## fcc arsenic, no spin
r²SCAN results
ρ: 6.52 g/cm3
crystal binding energy relative to isolated atoms: 2.11 eV per atom
electronic DOS g(EF): 0.568 per eV per atom
measured: As (R-3m): cohesive energy 69 kcal/mol (0 K); As (gray arsenic (α), R-3m): density 5.73 g/cm³

## cotunnite hafnium oxide (Pnma), point defect Mo(Hf)
the study of a defect in HSE06 (with r2SCAN's lattice and size correction) results
donor ionisation energy EC − ED calculated with HSE06: 2.74 eV
HSE06 defect acceptor level above the VBM: 4.10 eV
HSE06 ionization energy of the deepest defect level, measured from the nearer band edge: 2.26 eV

## copper zinc indium sulfide Cu2ZnIn2S5 (Cm), point defect Cr(In)
the study of a defect (r2SCAN, against HSE06's band edges) results
defect formation energy (DFE) with EF at the center of the band gap, under defect-favoring growth conditions: 0.97 eV

## lanthanum bismuth oxide LaBiO3 (R3c), point defect H(i)
r2SCAN, against HSE06's band edges results
donor transition level below the conduction band minimum: 1.46 eV
energy separation between the deepest defect level and the nearest band edge: 1.46 eV
acceptor CTL w.r.t. VBM: 2.93 eV
H⁺ interstitial formation energy at the valence band edge: -1.34 eV

## Ca2DyPd3 (Cmmm)
r²SCAN results
mean atomic volume: 22 Å3/atom

## molybdenum platinum silicide MoPt3Si4 (Pnma), (118) face
r²SCAN results
electron work function: 4.9 eV

## Ag6Mo10O33 (P-1)
r²SCAN results
mean atomic volume: 13 Å3/atom
measured: volume 13.71 Å³/atom (diffraction)

## zirconium tin antimonide Zr3Sn4Sb2 (C2), (001) face, slab: large
RPBE results
energy of hydrogen adsorption with the revised Perdew–Burke–Ernzerhof (RPBE) functional: 0.00 eV